Simulation summary

Calculations on orthorhombic MnGeN2 with HISS yield a calculated widest band gap in the vicinity of the Fermi level of 3.765 eV, a calculated occupied-unoccupied gap of 3.765 eV and a maximum atom-resolved spin moment of 4.226 Bohr magnetons. In experiments on it, the band gap is 2.5 eV (powder, diffuse reflectance) and the ordered moment is 3.5 μB (for Mn, 298 K).
Calculations on Ta4Ti2SnPb in C2 with HSE yield a density of states N(E) averaged over approximately EF ± 0.4 eV of 0.867 states/eV per atom.
With r²SCAN, we obtain for RaAgSF in P4/nmm a V/N of 22.4 A^3/atom.
Calculations on NiNb2S4Se2 in C2/m with r2SCAN+D3(BJ) yield an a-axis lattice constant of 12.09 Å, a lattice parameter b of 3.313 Å, a lattice parameter c of 9.837 Å, a ρ of 4.990 g/cc, a mean nearest-neighbor separation of 2.342 Å and an avg. distance from Se to its 3 NNs of 2.518 Å.
Calculations on the point defect K_Mo in 2H-MoTe2 (site fraction 1/8) with rVV10 yield a substitutional energy of 2.83 eV.
Calculations on YGe in Pnma with r²SCAN yield a V/N of 22.7 A^3/atom.
Calculations on K2OsO2Cl4 (101) in I4/mmm (16.3 Å thick film) with HISS yield a conduction band minimum below the vacuum level of 3.73 eV.
Calculations on the point defect Ba_Mg (q = 0) in Ba2SrMgO in P4/mmm (30 atoms/cell) with GGA-PBEsol yield a density of states N(E) averaged over approximately EF ± 0.4 eV of 0.832 states/eV per atom.
With PET-OMat-S (machine-learned potential), we obtain for Hf3TiC4 in Cmce a V/N of 12.7 A^3/atom.
Calculations on Ba4Si2Te7S in Pm with SCAN yield an average electron effective mass of 0.52 m_e.
With GGA-PBEsol, we obtain for a neutral Si vacancy (6-fold site) in Hf2ZrNi4Si4 in C2/m (33-atom cell) (remark: doubtful: a label or description may not fit the structure that was computed) a density of states N(E) averaged over approximately EF ± 0.4 eV of 0.453 states/eV per atom.
Calculations on BaSe2S (100) in P-421m (10.6 Å thick film) with PBEsol+D3(BJ) yield a conduction band minimum below the vacuum level of 3.92 eV.
Calculations on the point defect Er_Y in A-type Y2O3 (site fraction 1/12) with GGA-PBEsol yield an a-axis lattice constant of 3.635 Å, a lattice parameter c of 5.781 Å, an average distance from the dopant site to its 7 nearest neighbors of 2.353 Å and a volume change per atom of -0.151 %.
With DFT-LDA, we obtain for MnCoNi2 (100) in I4/mmm (5.2 Å thick film) a density of states N(E) averaged over approximately EF ± 0.2 eV of 1.513 states/eV per atom, a spin polarization near the Fermi level of -15.40 % and a maximum atom-resolved spin moment of 3.611 Bohr magnetons.
Calculations on Hf15NbRh4Zn4 in I4mm with r2SCAN+rVV10 yield a density of states N(E) averaged over approximately EF ± 0.4 eV of 0.593 states/eV per atom.
Calculations on the point defect V_Se (q = 0) (site 1 of 3) in BaSe3 in Pc (32-atom simulation cell, Se-rich chemical potentials) with r2SCAN-L (remark: doubtful: it includes the strain energy of another functional's geometry) yield an E_f of 0.45 eV.
Calculations on Ta3Ni4 (100) in I4/mmm (7.8 Å thick film) with HSE yield a calculated VBM–CBM gap of 0.00 eV.
With r²SCAN, we obtain for the (100) surface of NpAs2 in P4/nmm (9.8 Å film) (remark: doubtful: it includes the strain energy of another functional's geometry) a surface energy γ of 1.23 J/m^2.
Calculations on a sheet of Hf4SnS10 in C2/m (1 layer) with r2SCAN+D3(BJ) yield a formation enthalpy of -1.54 eV per atom.
Calculations on the point defect V_Pd (q = 0) in PtPdNi4 in F-43m (24-atom cell, chemical potentials of the pure elements) with r2SCAN+rVV10 (remark: doubtful: it includes the strain energy of another functional's geometry) yield an E_f of 1.90 eV.
Calculations on MgCd2S2Se (100) in Imm2 (8.3 Å thick film) with HSE yield a calculated VBM–CBM gap of 2.95 eV.
Calculations on the point defect V_N (q = 0) (next to 6 Sc) in Sc3In2GaN6 in P-3m1 (36 atoms/cell) with HSE (remark: doubtful) yield a calculated widest band gap in the vicinity of the Fermi level of 0.820 eV.
With r²SCAN, we obtain for HfPt2Au in P4/mmm an a-axis lattice constant of 3.468 Å, a lattice parameter c of 5.692 Å, a ρ of 18.58 g/cc, a mean nearest-neighbor separation of 2.830 Å and a minimum interatomic distance of 2.824 Å.
With HSEsol, we obtain for Cr substituting for Nb (next to 6 S) in Nb2Pt3S6Se4 in P3m1 (1 in 6) a maximum atom-resolved spin moment of 2.867 Bohr magnetons.
Calculations on the point defect V_Cs (q = 0) in CsGaSe2 in C2/c (32-atom cell, chemical potentials of the pure elements) with DFT-LDA (remark: doubtful: it includes the strain energy of another functional's geometry) yield an E_f of 3.71 eV.
Calculations on TiPtAu in P4/nmm with r²SCAN yield a density of states N(E) averaged over approximately EF ± 0.2 eV of 0.395 states/eV per atom.
With r²SCAN, we obtain for MoInO4 (010) in Cmmm (10.2 Å thick film) a maximum atom-resolved spin moment of 0.676 Bohr magnetons.
With HSE, we obtain for a neutral Rh interstitial in BaRhBiO6 in P312 (27-atom cell) a calculated occupied-unoccupied gap of 0.958 eV, a M_tot per cell of 3 Bohr magnetons and a maximum atom-resolved spin moment of 0.615 Bohr magnetons.
Calculations on the (100) surface of LuCoO3 perovskite in Pnma (5.4 Å film) with r²SCAN yield a mean nearest-neighbor separation of 1.909 Å, a film thickness t from the outermost nuclear positions of 4.612 Å and a minimum interatomic distance of 1.838 Å.
Calculations on CaCl2 (101) in P42/mnm (10.4 Å thick film) with r2SCAN+D3(BJ) yield an IP of 7.52 eV.
With r2SCAN+rVV10, we obtain for La2NiAgZn (001) in P21/m (13.8 Å thick film) a density of states N(E) averaged over approximately EF ± 0.2 eV of 0.735 states/eV per atom.
Calculations on the (100) surface of Sr2InAs2 in Cmc21 (6.5 Å film) with MVS yield a calculated VBM–CBM gap of 0.00 eV.